Calculated properties

Within r2SCAN meta-GGA, a sheet of vanadium(III) oxybromide (isotropic in-plane strain of +4%) is found to have a highest spin magnetic moment among all atomic sites of 1.573 μB, an energy relative to the unstrained structure of 31.99 meV atom⁻¹ and an avg. in-plane σ2D (tension > 0) of 5.632 N/m. Eu6AgIn [P-6m2] was studied in r2SCAN meta-GGA, where its highest spin magnetic moment among all atomic sites equals 7.197 μB. KAlCrO₄ [Imm2, no. 44] was studied in PBE+U, where its highest spin magnetic moment among all atomic sites equals 1.990 μB. FeCo₂As₂O₉ [I4cm, no. 108] was studied in PBE+U, where its highest spin magnetic moment among all atomic sites equals 3.690 μB. Mn₂NiP₂O₈ [P2₁/c, no. 14] was studied in r2SCAN meta-GGA, where its highest spin magnetic moment among all atomic sites equals 4.570 μB. Within r2SCAN meta-GGA, Bi3Fe2NiO9 [C2/m] is found to have a highest spin magnetic moment among all atomic sites of 3.960 μB. Within LDA+U, NaKNiF₄ [I4mm, no. 107] (-2.4% equibiaxial strain in (001)) is found to have a highest spin magnetic moment among all atomic sites of 1.746 μB. VCrIr2B2 [P-62m] was studied in DFT (PBE), where its highest spin magnetic moment among all atomic sites equals 0.080 μB. Within rev-vdW-DF2, BiCoO₂S [Pmm2, no. 25] (pressure: 4.5 GPa) is found to have a highest spin magnetic moment among all atomic sites of 1.563 μB. NiPt6Ga [P4/mmm] was studied in DFT (PBE) (remark: doubtful), where its highest spin magnetic moment among all atomic sites equals 0.595 μB. Mn₃Sn₂Ge₃As₆ [I4̄, no. 82] was studied in DFT (PBE), where its highest spin magnetic moment among all atomic sites equals 3.090 μB. In the lab, SrMn2As2 (P-3m1) shows an ordered moment of 3.6 μB (trigonal CaAl2Si2-type, for Mn, neutron diffraction). Within r2SCAN meta-GGA, SrMn₂As₂ [P3̄m1, no. 164] is found to have a highest spin magnetic moment among all atomic sites of 4.073 μB.